Within HSE06, TlNi2Se3 (R-3m, rhombohedral) is found to have a calculated smallest direct band-gap energy Eg,dir of 0.83 eV.

Within r2SCAN, BiGaO3 (Cm, monoclinic) is found to have a calculated smallest direct band-gap energy Eg,dir of 3.45 eV.

Within HSE06, KCoTiO4 (Pma2) is found to have a calculated smallest direct band-gap energy Eg,dir of 4.27 eV.

AlICl6 (C2, monoclinic) was studied in HSE06, where its calculated smallest direct band-gap energy Eg,dir equals 3.52 eV.

Within r2SCAN, Li2B4O7 (I41cd) is found to have a calculated smallest direct band-gap energy Eg,dir of 6.64 eV. Experiment gives it an optical gap of 7.3 eV (absorption edge).

Within HSE06, rock salt CsF is found to have a calculated smallest direct band-gap energy Eg,dir of 7.54 eV.

Li4CdP2 (R3m, rhombohedral) was studied in HSE06, where its calculated smallest direct band-gap energy Eg,dir equals 1.82 eV.

Within HSE06, double perovskite Ba2InSbO6 is found to have a calculated smallest direct band-gap energy Eg,dir of 2.62 eV.

Within HSE06, TlCaBr3 (Cmcm, orthorhombic) is found to have a calculated smallest direct band-gap energy Eg,dir of 4.75 eV.

Within r2SCAN+rVV10, TlBaScBr6 (P21) is found to have a calculated smallest direct band-gap energy Eg,dir of 3.37 eV.

WSCl4 (P-1) was studied in HSE06, where its calculated smallest direct band-gap energy Eg,dir equals 2.77 eV.

Within HSE06, CaSnN2 (I-42d, tetragonal) is found to have a calculated smallest direct band-gap energy Eg,dir of 2.39 eV, a ρ_calc of 4.90 g cm⁻³ and a decomposition energy (negative if stable) of 30 meV per atom. In experiments on CaSnN2 (R-3m), the band gap is 2.3 eV (UV-vis diffuse reflectance).